First-principles data

Cs2K2OAt2 [I4/mmm, no. 139], on the lattice of Cs2Rb2OAt2 by r2SCAN => softest optical mode frequency at q = 0 (negative if unstable) 27.03 cm⁻¹, ⟨ε_∞⟩ 2.971, static refractive index n(0) averaged over directions 1.724
La2O2Te [I4/mmm, no. 139] by PBEsol => volume per atom 21.6 Å³ per atom; vs observed: volume 22.26 Å³/atom (diffraction)
AgHg2GaO4 [I-42m, no. 121] by PBEsol => softest optical mode frequency at q = 0 (negative if unstable) -41.17 cm⁻¹
Ti3TaIn2 [P4/mmm, no. 123] by HSE06 => formation enthalpy -0.17 eV/atom
LiMgPtBi [F-43m] by PET-MAD-S 1.6 (machine-learned potential) => formation enthalpy -0.51 eV/atom
Y2CoRu3P4 [C222, no. 21] by PET-OMat-S (machine-learned potential) => volume per atom 15.2 Å³ per atom
Cd3PBrI2 [Pm, no. 6] by PBEsol => formation enthalpy -0.56 eV/atom
Sc4Ga3N7 [R3m, no. 160] by HISS => calculated lowest direct band-gap energy E_dir 2.883 eV
Cd2ZnSeTe2 [Cmc21] by HSE06 => calculated electronic band gap 1.67 eV
CaAu2AgZn2 [P-3m1, no. 164], -1% biaxial strain in the (0001) plane by r2SCAN (remark: without LO-TO splitting) => ω_max(Γ) 187 cm⁻¹
Ti3TaZn2 [P-3m1, no. 164] by HSE06 => calculated electronic band gap 0.00 eV
TiVMoRu [F-43m, no. 216] by M06-SX => electronic DOS in a window of about ±0.2 eV centered on the Fermi energy 0.572 states/eV per atom, mean Fermi velocity ⟨v_F⟩ 5.924 10⁵ m/s